First-principles data

formula	symmetry	case	measured	method	remark	result
YTiWIr2	I-4m2	-	-	PET-OMat-S (machine-learned potential)	-	volume 19.6 Å^3/atom
Ta2IrCo5	Amm2	-	-	HISS	-	volume 12.0 Å^3/atom
ordered In0.5Al0.5P0.5Sb0.5	Pmm2	external pressure of 0.5 GPa	-	B3PW91	-	calculated direct band gap 1.272 eV
AtI3	Cmc2_1	-	-	rev-vdW-DF2	-	lowest optical phonon frequency at Γ (imaginary shown as negative) 19.19 1/cm
LiSrP	P-6m2	ε_biax = +2.4% in the (11-20) plane	-	SG4	-	volume 22.7 Å^3/atom
Cs2HgSiSe4	I-42m	-	-	DFT-HSE06	-	volume 33.2 Å^3/atom
Mg2PbZnSe4	I-42m	-	-	DFT-HSE06	-	calculated band-gap energy 2.04 eV
BaAl2SnO6	P-3m1	-	-	SG4	-	hole effective mass (harmonic mean over directions) 3.034 m0
MgBeZn2Te4	R3m	-	-	LAK	doubtful: it includes the strain energy of another functional's geometry	enthalpy of formation -0.59 eV atom⁻¹
Ta5V	Cmmm	-	-	DFT-PBEsol	-	incompressibility 205 GPa
Mg6ZnSe3Te4	R3m	-	-	AM05	-	hole effective mass (harmonic mean over directions) 0.567 m0
strontium tin oxide	Imma	applied [001]–[100] shear of +4.5%	unstrained SrSnO3 (perovskite, Pnma): static permittivity 18 (ceramic, 293 K, at 1 MHz)	DFT-PBEsol	-	static relative permittivity 18.5
KMgAuSe2	P2/c	-	-	DFT-r2SCAN	-	lowest optical phonon frequency at Γ (imaginary shown as negative) 24.75 1/cm; average ε_∞ 4.610; direction-averaged n(0) 2.147
BiInO3	R3c	-	-	DFT-HSE06	-	calculated band-gap energy 4.25 eV
Rb2AgBi	Cmcm	-	-	r2SCAN+SOC	-	enthalpy of formation -0.40 eV atom⁻¹
Ba3MgO	Pm-3m	ε_biax = -2% in the (001) plane	-	DFT (LDA)	-	volume 31.3 Å^3/atom
antiperovskite Sc3InN	Pm-3m	-2% uniaxial strain along [111]	unstrained Sc3InN (Pm-3m): volume 17.60 Å³/atom (diffraction)	DFT-PBEsol	-	volume 17.0 Å^3/atom
rhenium selenide sulfide	P2/m	-	-	r2SCAN+rVV10	-	lowest optical phonon frequency at Γ (imaginary shown as negative) 17.34 1/cm
MgZnCuInS4	I-4	-	-	DFT-PBEsol	-	calculated band-gap energy 0.99 eV
YTl2InCl6	R3	-	-	AM05	-	enthalpy of formation -1.58 eV atom⁻¹
AgTlGeH6	P312	-	-	r2SCAN+SOC	-	volume 12.6 Å^3/atom
ordered Rb0.5K1.5S	P-4m2	-	-	DFT-PBEsol	-	incompressibility 19 GPa
TaCr2	Fd-3m	ε_biax = +0.75% in the (111) plane	unstrained TaCr2 (C14, P63/mmc): density 11.2 g/cm³; unstrained TaCr2 (C15, Fd-3m): a = 6.979 Å	DFT-r2SCAN	-	unit-cell parameter a 6.911 Å; ρ_calc 11.47 g cm⁻³; average nearest-neighbour interatomic distance 2.569 Å; minimum first-shell coordination distance d_min of Ta 2.845 Å; largest Ta–ligand distance in the first coordination shell 3.001 Å; strain component in the direction normal to (111) -0.753 %
ordered Cd0.25Hg0.75Te	Amm2	-	-	PET-OMat-S (machine-learned potential)	-	lowest optical phonon frequency at Γ (imaginary shown as negative) 22.17 1/cm
Li4Br2IClF4	Amm2	-	-	DFT-PBEsol	without LO-TO splitting	ω_max(Γ) 455 1/cm
RhPt3	P4/mmm	-	-	DFT-PBEsol	-	resistivity–mean free path product in the basal plane 3.580 10⁻¹⁶ Ω m²; ρλ along the c-axis 4.085 10⁻¹⁶ Ω m²; E − E(Pm-3m) 0.60 meV/atom
CaPb4S5	Immm	-	-	DFT-r2SCAN	-	effective mass of electrons 0.28 m0
ordered BaZr0.5Hf0.5O3	Fm-3m	-	-	DFT-PBEsol	-	lowest optical phonon frequency at Γ (imaginary shown as negative) -56.15 1/cm
RhSn2	I4/mcm	-	-	optB88-vdW	-	lowest optical phonon frequency at Γ (imaginary shown as negative) 75.39 1/cm
GePbSi2C3Sn	Cm	-	-	r2SCAN+SOC	-	enthalpy of formation 0.60 eV atom⁻¹
zirconium(IV) selenide	R-3m	ε_biax = +1.5% in the (0001) plane	-	HSE06+D3	-	strain component in the direction normal to (0001) -0.748 %
BaSrSi	F-43m	-	-	DFT-PBEsol	-	incompressibility 26 GPa